{"formula": "Fe6GaCd", "sg": "P4/mmm", "xc": "optB86b-vdW", "remark": "doubtful: it includes the strain energy of another functional's geometry", "E_form [eV per atom]": 0.10}
{"formula": "SnTeS4", "sg": "P-1", "case": "P-1 ordered phase, 58% dissimilar pairs", "xc": "PET-OMat-S+D3(BJ) (machine-learned potential)", "V/N [Å^3/atom]": 23.4}
{"formula": "SbNO2F6", "sg": "Cmmm", "xc": "DD-r²SCANH", "threshold energy for strong absorption (10 per micrometer) [eV]": 10.68, "R(589 nm) [%]": 2.538, "RI at 589 nm": 1.379, "k at 589 nm": 0.000, "RI at 193 nm": 1.427, "k at 193 nm": 0.000}
{"formula": "La2PtAs2", "sg": "P63/mmc", "case": "+3% biaxial strain in the (0001) plane", "xc": "r2SCAN", "a-axis length [Å]": 4.506, "c lattice constant [Å]": 14.96, "volumetric mass density [g cm⁻³]": 7.859, "mean NN distance [Å]": 2.929, "d_min(La–first shell) [Å]": 3.146, "maximum distance from La to its first-shell neighbors [Å]": 3.264}
{"formula": "C6H6S6", "sg": "P21/c", "case": "+0.8% uniaxial deformation along [010]", "expt.": "C6H6S6 (P21/c): a = 8.111, b = 6.146, c = 10.242 Å (293 K, X-ray diffraction, on the paper's own axes)", "xc": "HSE06+D3", "a-axis length [Å]": 8.087, "lattice parameter b [Å]": 6.211, "c lattice constant [Å]": 10.30, "volumetric mass density [g cm⁻³]": 1.772, "mean NN distance [Å]": 1.311, "d_min(C–first shell) [Å]": 1.084}
{"formula": "HfInS2", "sg": "R-3m", "xc": "MACE-MPA-0 (machine-learned potential)", "compression modulus [GPa]": 21}
{"formula": "C2H4N4", "sg": "P21/c", "xc": "rVV10", "lowest optical phonon frequency at Γ (imaginary shown as negative) [1/cm]": 40.23}
{"formula": "Al3GaO4", "sg": "C2", "case": "-2% biaxial strain in the (001) plane", "xc": "PBEsol", "computed energy gap [eV]": 1.99}
{"formula": "Ni4VSi3", "sg": "Cmm2", "xc": "r2SCAN", "electronic density of states near the Fermi level (within about 0.2 eV) [states/eV per atom]": 0.658}
{"formula": "Sr3Al2O6", "sg": "I4/mmm", "xc": "rigid-ion Morse (force field)", "compression modulus [GPa]": 120}
{"formula": "LaCo", "sg": "P63/mmc", "case": "+1% biaxial strain in the (0001) plane", "xc": "PBEsol", "a-axis length [Å]": 4.709, "c lattice constant [Å]": 4.534, "volumetric mass density [g cm⁻³]": 7.544, "mean NN distance [Å]": 2.607, "d_min(Co–first shell) [Å]": 2.267, "maximum distance from Co to its first-shell neighbors [Å]": 2.267}
{"formula": "SrCaNI", "sg": "R3m", "xc": "DD-PBE0", "computed energy gap [eV]": 3.31}